Calculated properties

crystal & space group & system & lab value & method & remark & result \\
\hline
Ag$_3$Cu$_3$Sn$_2$ & R3m & - & - & PET-OMat-S (machine-learned potential) & - & elastic constant C11 126.3 GPa; elastic constant C12 81.93 GPa; elastic constant C13 66.24 GPa; elastic constant C33 140.4 GPa; elastic constant C44 10.28 GPa \\
TiFe2Sn & P4/mmm & - & - & PBEsol & - & lowest optical phonon at the zone centre (negative if imaginary) 151.2 cm⁻¹ \\
W$_4$SeTe$_7$ & Pm & - & - & HSE06@PBE & - & computed band gap 1.18 eV \\
C$_{54}$H$_{58}$Si$_2$ & P-1 & - & - & PBE0 & - & computed smallest direct gap 1.668 eV \\
Rh$_3$Ag$_2$ & R-3m & - & - & SevenNet-l3i5 (machine-learned potential) & without LO-TO splitting & highest zone-center phonon 235 cm-1 \\
SrPtAl & P2$_1$3 & - & - & BEEF-vdW & - & density of states within about 0.4 eV of the Fermi level 0.519 states/eV per atom \\
Sc$_3$HfAg$_4$ & P4/mmm & - & - & r2SCAN & - & formation energy -0.17 eV/atom \\
La$_6$Al$_2$O & Fm-3m & - & - & r2SCAN & - & bulk modulus 41 GPa \\
Ta$_3$W$_3$Ti$_2$ & Immm & - & - & MACE-MPA-0 (machine-learned potential) & - & volume 17.0 Å³/atom \\
ScRh$_4$In$_3$ & R-3m & - & - & r2SCAN & - & volume 16.4 Å³/atom \\
Ti3GeO & Pm-3m & - & - & r2SCAN & - & bulk modulus 156 GPa \\
LiZrNiIn & P4/nmm & - & - & vdW-DF & - & volume 18.2 Å³/atom \\
Ag$_6$AsPS$_6$ & R3 & - & - & PBEsol & - & lattice constant a 10.57 Å; lattice constant c 8.811 Å; density 5.523 g/cm³; mean distance to the nearest neighbour 2.310 Å \\
Cd4SeSTe2 & Aem2 & - & - & Stillinger-Weber (force field) & - & volume 29.9 Å³/atom \\
D019 V$_3$Sn & P6$_3$/mmc & (0001) in-plane biaxial strain of -1% & unstrained V3Sn (P63/mmc): a = 5.694, c = 4.555 Å (diffraction) & r2SCAN & - & lattice constant a 5.563 Å; lattice constant c 4.538 Å; density 7.414 g/cm³; mean distance to the nearest neighbour 2.583 Å; shortest distance from Sn to its first shell of neighbours 2.786 Å; longest distance from Sn to its first shell of neighbours 2.871 Å \\
Cu3Au-type TiPt$_3$ & - & uniaxially strained by -0.5% along [001] & unstrained TiPt3 (Pm-3m): volume = 14.80 Å³/atom (diffraction) & MEAM (force field) & - & volume 15.3 Å³/atom \\